* Al2 Fe1 Ni1 (space group Fm-3m): DFT-PBE site magnetic moment (max.) 0.81 μ_B, magnetic polarization J 0.00 T, abs(P(EF)) 0.0 %, energy of the lowest non-ferromagnetic order relative to the ferromagnetic state -17 meV per magnetic atom
* Mn2 O3 (space group C2/c): hybrid DFT (HSE06) site magnetic moment (max.) 3.32 μ_B, magnetic polarization J 0.00 T [lab value: Mn2 O3 (Pbca): ordered moment = 4.2 μB (for Mn, 2 K, neutron powder diffraction)]
* K2MnSe2 (space group Ibam): hybrid DFT (HSE06) site magnetic moment (max.) 4.34 μ_B, magnetic polarization J 0.00 T, energy of the lowest non-ferromagnetic order relative to the ferromagnetic state -112 meV per magnetic atom
* F1 O1 V1 (space group Cmmm): r2SCAN+rVV10 (remark: the magnetic order is undecided) site magnetic moment (max.) 1.64 μ_B, magnetic polarization J 0.72 T, energy of the lowest non-ferromagnetic order relative to the ferromagnetic state 0.0 meV per magnetic atom